First-principles data

Compound & Space group & Case & Theory & Remark & Result & expt. \\
\hline
HfS2 & - & sheet & GGA-PBE & - & electron affinity χ 5.11 eV & - \\
LaPb2Ru3 & P6/mmm & - & GGA-PBEsol & - & a-axis length 5.803 Å; c 4.224 Å; density 11.54 g/cm3; average nearest-neighbour interatomic distance 2.805 Å; shortest Ru–X distance (X in the first shell) 2.696 Å; maximum distance from Ru to its first-shell neighbors 2.901 Å & - \\
ScSi4Sn3 & Pm-3m & in the ScSn3As4 lattice & r2SCAN meta-GGA & doubtful & density of electronic states g(E) within roughly 0.2 eV on either side of the Fermi level 0.598 states/eV per atom & - \\
Al8La2Mo & P4/mmm & - & GGA-PBE & - & density 4.199 g/cm3; average nearest-neighbour interatomic distance 2.895 Å; a-axis length 4.437 Å; c 11.85 Å; mean bond length between the Mo site and its 8 nearest neighbours 2.624 Å & - \\
BiCa6N2Pb & Fm-3m & - & r2SCAN meta-GGA & - & density of electronic states g(E) within roughly 0.2 eV on either side of the Fermi level 0.440 states/eV per atom & - \\
CoNi2Si6 & Immm & -1% equibiaxial strain in (001) & GFN1-xTB (tight binding) & - & cell volume per atom 14.3 Å3/atom & - \\
BiCs4F12Ta & P-3m1 & uniaxially strained by -2% along [1-100] & GGA-PBE & - & a-axis length 6.628 Å; c 10.98 Å; density 4.513 g/cm3; average nearest-neighbour interatomic distance 2.298 Å; shortest Cs–X distance (X in the first shell) 2.846 Å; maximum distance from Cs to its first-shell neighbors 3.380 Å & - \\
ordered CdSe0.5S0.5 & P-4m2 & uniaxially strained by +1% along [100] & GGA-PBEsol & - & electron effective mass 0.08 m₀ & - \\
Ga2Ge2Te5 & P-3m1 & +1% equibiaxial strain in (0001) & r2SCAN+rVV10 & - & cell volume per atom 27.3 Å3/atom & - \\
GeO3Zr & Pm-3m & - & DFT-LDA & - & density 5.263 g/cm3; average nearest-neighbour interatomic distance 2.197 Å; a-axis length 4.058 Å; mean bond length between the Ge site and its 12 nearest neighbours 2.870 Å & - \\
BaO6PbSn2 & Amm2 & +0.8% equibiaxial strain in (001) & vdW-DF-C09 & - & energy difference ΔE with respect to the unstrained lattice 1.547 meV/atom; average in-plane stress (tensile positive) 2.140 GPa & - \\
CdI2-type HfSe2 & - & -2% equibiaxial strain in (0001) & PET-MAD-S 1.6+D3(BJ) (machine-learned potential) & - & cell volume per atom 24.2 Å3/atom & - \\
K3Cl2I & P-6m2 & at 2 GPa & r2SCAN meta-GGA & - & hole effective mass (harmonic mean over directions) 0.941 m₀ & - \\
ordered TiSi0.5Ge0.5 & C2/m & - & revTPSS & - & cell volume per atom 14.8 Å3/atom & - \\
C2SiTa & P63mc & uniaxially strained by +4.5% along [1-100] & GGA-PBEsol & - & density of electronic states g(E) within roughly 0.2 eV on either side of the Fermi level 0.357 states/eV per atom & - \\
H2KO3PS & Cm & +1% equibiaxial strain in (010) & GGA-PBEsol & - & cell volume per atom 14.3 Å3/atom & unstrained H2KO3PS (Cm): volume = 14.40 Å³/atom (293 K, diffraction) \\
ordered W0.25Mo0.75S2 & Cm & uniaxially strained by +2% along [010] & HSE06@PBE & - & theoretical E_gap 1.28 eV & - \\
ordered In0.75Al0.25Sb & Pm & uniaxially strained by -2% along [100] & GGA-PBE & - & cell volume per atom 34.5 Å3/atom & - \\
C4Ge2Pb3Sn3 & P3m1 & under 3 GPa pressure & DFT-LDA & - & density of electronic states g(E) within roughly 0.4 eV on either side of the Fermi level 0.197 states/eV per atom & - \\
CoF2 & P42/mnm & - & GGA-PBEsol & not the ground state; doubtful: the run may have ended in a false, metastable or unconverged electronic or spin state & highest spin moment of any atom 2.549 μ_B & ordered moment = 2.57 μB (for Co, at a low temperature) \\
TiSi3O8 & P3 & - & r2SCAN meta-GGA & - & density 2.069 g/cm3; average nearest-neighbour interatomic distance 1.627 Å; a-axis length 5.206 Å; c 8.894 Å; mean bond length between the Ti site and its 4 nearest neighbours 1.803 Å & - \\
ClCu & P63mc & in the CuBr lattice & GFN1-xTB (tight binding) & - & C33 57.41 GPa; C44 14.27 GPa; isotropic Poisson ratio (VRH) 0.250; longitudinal sound speed in the polycrystalline material 3.853 km s⁻¹; shear sound speed (polycrystalline) 2.224 km s⁻¹; Debye temperature from elastic constants 253.0 K & unstrained ClCu (sphalerite, F-43m): Debye temperature = 240 K (300 K); unstrained ClCu (zincblende, F-43m): Poisson's ratio = 0.396 (Hill average from single-crystal stiffnesses, ultrasonic pulse), longitudinal speed of sound = 3.512 km/s (Hill average from single-crystal stiffnesses, ultrasonic pulse), transverse speed of sound = 1.456 km/s (Hill average from single-crystal stiffnesses, ultrasonic pulse) \\
Ag3Sn & P-6m2 & - & DFT-LDA & doubtful & average nearest-neighbour interatomic distance 2.846 Å & - \\
GaTe & - & sheet & HSE06@PBE & - & electron affinity χ 3.64 eV & - \\
S8Sn3Zr & R-3m & -1.5% equibiaxial strain in (0001) & GGA-PBE & - & theoretical E_gap 0.50 eV & - \\
Zr2V3N5 & R-3m & -2.25% uniaxial strain along [0001], other dimensions held & CHGNet 0.3.0 (machine-learned potential) & - & energy difference ΔE with respect to the unstrained lattice 4.313 meV/atom; axial stress under uniaxial loading (tensile positive) -5.878 GPa & - \\
INTi & - & atomically thin sheet & PBE+U & - & ionization energy 5.23 eV & - \\
CrO2Pt & R-3m & - & GGA-PBEsol & not the ground state & density 10.54 g/cm3; average nearest-neighbour interatomic distance 1.968 Å; a-axis length 2.902 Å; c 18.09 Å; mean bond length between the Cr site and its 6 nearest neighbours 1.956 Å & - \\
β-Hg2MoO4 & P21/c & +2.4% uniaxial strain along [001] & r2SCAN+D3(BJ) & - & maximum distance from Hg to its first-shell neighbors 2.213 Å; mean transverse strain ε_trans -0.904 % & - \\
CdGe2I6 & P-3m1 & +2% equibiaxial strain in (0001) & rev-vdW-DF2 & - & energy difference ΔE with respect to the unstrained lattice 3.882 meV/atom; average in-plane stress (tensile positive) 0.851 GPa & - \\
PbPt & P63/mmc & - & WC & doubtful & mean magnitude of the group velocity on the Fermi surface 7.398 10⁵ m/s & - \\
ordered Sn0.25Ge0.125Si0.625 & Pm & +4.5% equibiaxial strain in (100) & r2SCAN meta-GGA & - & energy difference ΔE with respect to the unstrained lattice 46.63 meV/atom; average in-plane stress (tensile positive) 6.495 GPa & - \\